DFT results

Within r2SCAN+rVV10, RbAgH3 (I4/mmm) is found to have a shear modulus of 12 GPa and an elastic modulus (E) of 29 GPa.
O1-lithium titanium disulfide was studied in DFT-r2SCAN, where its shear modulus equals 47 GPa and its elastic modulus (E) equals 113 GPa.
Cu7Ba5K7O12 (Cm) was studied in r2SCAN+U, where its shear modulus equals 22 GPa and its elastic modulus (E) equals 58 GPa.
Within r2SCAN+rVV10, AlSb (P63mc) is found to have a shear modulus of 32 GPa and an elastic modulus (E) of 81 GPa. Experimentally, AlSb (F-43m) has a shear modulus of 31.9 GPa and a Young's modulus of 83 GPa (polycrystal, 298 K).
Mn3NiNd4O12 (P-1) was studied in r2SCAN+U, where its shear modulus equals 77 GPa and its elastic modulus (E) equals 202 GPa.
ScCr(BO3)2 (R-3) was studied in r2SCAN+U, where its shear modulus equals 101 GPa and its elastic modulus (E) equals 257 GPa.
Y2GeSe (R-3m) was studied in DFT-r2SCAN, where its shear modulus equals 47 GPa and its elastic modulus (E) equals 115 GPa.
Within DFT-r2SCAN, Sc4HfP5 (P63/mmc) is found to have a shear modulus of 73 GPa and an elastic modulus (E) of 179 GPa.
Re2Ta3TiC (Fd-3m) was studied in DFT-r2SCAN, where its shear modulus equals 143 GPa and its elastic modulus (E) equals 367 GPa.
Sc4Y2SiS5 (C2/m) was studied in DFT-PBEsol, where its shear modulus equals 58 GPa and its elastic modulus (E) equals 146 GPa.
Mo2NbTa3C2N4 (P3m1) was studied in DFT-r2SCAN, where its shear modulus equals 239 GPa and its elastic modulus (E) equals 585 GPa.
ScNbTe3 (P3m1) was studied in r2SCAN+rVV10, where its shear modulus equals 25 GPa and its elastic modulus (E) equals 62 GPa.